orthorhombic AuCuGa4 (space group Pmn21); PET-OMat-S (machine-learned potential) (remark: without LO-TO splitting); highest zone-center phonon frequency: 193 cm⁻¹
alpha-LiAlO2 (space group R-3m), -2.4% biaxial strain in the (0001) plane; DFT (PBEsol) (remark: without LO-TO splitting); highest zone-center phonon frequency: 746 cm⁻¹
trigonal ReSSe (space group P-3m1); PBE+D3(BJ) (remark: without LO-TO splitting); highest zone-center phonon frequency: 378 cm⁻¹
tetragonal GeSiC2 (space group P-4m2), -0.75% biaxial strain in the (001) plane; DFT (PBE) (remark: without LO-TO splitting); highest zone-center phonon frequency: 774 cm⁻¹
trigonal BaMg2Bi2 (space group P-3m1); DFT (LDA) (remark: without LO-TO splitting); highest zone-center phonon frequency: 229 cm⁻¹
rock-salt ScS (space group Fm-3m); DFT (PBEsol) (remark: without LO-TO splitting); highest zone-center phonon frequency: 325 cm⁻¹
trigonal B2NP (space group P3m1); DFT (LDA) (remark: without LO-TO splitting); highest zone-center phonon frequency: 1009 cm⁻¹
cubic perovskite CsCdF3, -2% biaxial strain in the (001) plane; SevenNet-0 (machine-learned potential) (remark: without LO-TO splitting); highest zone-center phonon frequency: 373 cm⁻¹
ferroelectric LiNbO3 (space group R3c), -1.5% biaxial strain in the (0001) plane; DFT (LDA) (remark: without LO-TO splitting); highest zone-center phonon frequency: 896 cm⁻¹ [measured: unstrained LiNbO3 (R-3): highest zone-centre phonon 738 cm⁻¹ (powder, Raman scattering)]
cubic RuSi2 (space group Fm-3m); PET-OMat-S (machine-learned potential) (remark: without LO-TO splitting); highest zone-center phonon frequency: 290 cm⁻¹
Sn2GeSi (space group R3m); GFN1-xTB (tight binding) (remark: without LO-TO splitting); highest zone-center phonon frequency: 389 cm⁻¹
cubic BaTiO3 (space group Pm-3m), on the lattice of PbTiO3; PET-OMat-S (machine-learned potential) (remark: without LO-TO splitting); highest zone-center phonon frequency: 482 cm⁻¹ [measured: unstrained BaTiO3 (P4mm): highest zone-centre phonon 515 cm⁻¹ (single crystal, Raman)]
cubic LiAlPtSn (space group F-43m); PET-MAD-S 1.6 (machine-learned potential) (remark: without LO-TO splitting); highest zone-center phonon frequency: 348 cm⁻¹
tetragonal LaLuAl2O6 (space group I-42m); DFT (PBEsol) (remark: without LO-TO splitting); highest zone-center phonon frequency: 758 cm⁻¹
monoclinic HfPtSe4 (space group P2/m); PET-OMat-S+D3(BJ) (machine-learned potential) (remark: without LO-TO splitting); highest zone-center phonon frequency: 224 cm⁻¹
hcp Hf; PET-OMAD-S (machine-learned potential) (remark: without LO-TO splitting); highest zone-center phonon frequency: 116 cm⁻¹